Calculated properties

Zr5Mn4In in P4/mmm by r2SCAN => largest spin magnetic moment in an atom-centered sphere 3.76 Bohr magnetons
Tl₂SrNpSe₄ in P2/m by r2SCAN+rVV10 => largest spin magnetic moment in an atom-centered sphere 3.09 Bohr magnetons
Ti9NbAl2 in P4/mmm by r2SCAN => largest spin magnetic moment in an atom-centered sphere 0.45 Bohr magnetons, avg. spin splitting (VBM − 1 eV to VBM) 0.036 eV, mean spin splitting ⟨ΔEs⟩ of the empty bands (lowest 1 eV) 0.034 eV, highest degree of spin polarisation of an electric current 6 %, min E(other magnetic orders) − min E(altermagnetic orders) -12 meV per magnetic atom
HfZr₂Co₂Pd₂As₄ in Pm by r2SCAN => largest spin magnetic moment in an atom-centered sphere 0.85 Bohr magnetons
Li₂Ba₂PuO₆ in R-3m by r2SCAN+U => largest spin magnetic moment in an atom-centered sphere 2.10 Bohr magnetons
K2MnSn3O8 in R3m by r2SCAN+U => largest spin magnetic moment in an atom-centered sphere 4.17 Bohr magnetons
La₃Fe in Pnma by r2SCAN => largest spin magnetic moment in an atom-centered sphere 1.90 Bohr magnetons, avg. spin splitting (VBM − 1 eV to VBM) 0.035 eV, mean spin splitting ⟨ΔEs⟩ of the empty bands (lowest 1 eV) 0.036 eV, highest degree of spin polarisation of an electric current 15 %, min E(other magnetic orders) − min E(altermagnetic orders) 3.1 meV per magnetic atom
FeCm₃O₆ in Cmc2₁ by r2SCAN+U => largest spin magnetic moment in an atom-centered sphere 6.38 Bohr magnetons, min E(other magnetic orders) − min E(altermagnetic orders) -8.9 meV per magnetic atom
MnNiIr2 in I-4m2 by r2SCAN => largest spin magnetic moment in an atom-centered sphere 3.48 Bohr magnetons
Sc2Fe2GeSiC in Cm by r2SCAN => largest spin magnetic moment in an atom-centered sphere 2.10 Bohr magnetons
Sc₄Mg₃ in I4/mmm by r2SCAN => largest spin magnetic moment in an atom-centered sphere 0.39 Bohr magnetons
Cs₂Cu₃CoF₁₂ in P1 by r2SCAN+U => largest spin magnetic moment in an atom-centered sphere 3.07 Bohr magnetons
FeCu4 in R-3m by r2SCAN => largest spin magnetic moment in an atom-centered sphere 2.92 Bohr magnetons
V₁₂FePt₃ in Pmmm by r2SCAN => largest spin magnetic moment in an atom-centered sphere 1.93 Bohr magnetons
CsCoCl3 in P63/mmc by r2SCAN+U+rVV10 => largest spin magnetic moment in an atom-centered sphere 2.66 Bohr magnetons, min E(other magnetic orders) − min E(altermagnetic orders) -0.3 meV per magnetic atom [measured: ordered moment 3.11 μB (for Co, extrapolated to 0 K, by neutron diffraction, on a single crystal)]
KCmS₄ in P4/nbm by r2SCAN => largest spin magnetic moment in an atom-centered sphere 6.74 Bohr magnetons